Simulation summary

compound; symmetry; system; theory; remark; volume [Å³ per atom]; expt.
SiO2; Cmce, #64; -; DFT (PBEsol); -; 17.4; SiO2 (P3221): volume 12.57 Å³/atom (diffraction)
ordered In0.8Ga0.2Sb; Imm2, #44; -1.2% uniaxial strain along [001]; PET-OMAD-S (machine-learned potential); -; 33.2; -
ordered Ta0.5Nb0.5Ru; I4/mmm, #139; -; PET-MAD-S 1.6 (machine-learned potential); doubtful: it relaxed to a cell whose proportions differ from the given one's by over 8%; 15.8; -
TaRuRhCo; Pmmm; -1.5% uniaxial strain along [010]; DFT (PBEsol); -; 13.4; -
Hf2CrN3; I4/mmm; -; DFT (PBE); -; 11.0; -
TiAl2; Cmmm; -; PET-OMat-S (machine-learned potential); -; 15.9; volume 16.09 Å³/atom (diffraction)
Sn2CdZnO4; Cm, #8; -; DFT (PBE); -; 18.6; -
Sb4S2TeSeI4; Pm, #6; -; PBE+D3(BJ); -; 30.8; -
AlVO4; I-4m2, #119; -; PET-OMAD-S (machine-learned potential); -; 10.1; -
α-LiGaO2; -; -; DFT (PBEsol); -; 9.0; LiGaO2 (Pna21): volume 10.75 Å³/atom (diffraction)
MgAg; P3m1; -; DFT-LDA; -; 17.8; MgAg (Pm-3m): volume 17.64 Å³/atom (diffraction)
ordered Cd0.5Hg0.5Se; P-4m2, #115; at 2 GPa; DFT-LDA; -; 26.7; -
Mo3WS5Se3; P3m1, #156; -1.6% biaxial strain in the (0001) plane; GFN1-xTB (tight binding); doubtful: it relaxed to a cell whose proportions differ from the given one's by over 8%; 17.7; -
GaN; R-3m, #166; -; DFT (PBE); -; 12.5; GaN (P63mc): volume 11.52 Å³/atom (diffraction)
Sn2HfGeN4; Cm, #8; -; DFT (PBE); -; 15.8; -
NbN; P63mc, #186; -; DFT (PBE); -; 13.2; NbN (Fm-3m): volume 10.52 Å³/atom (diffraction)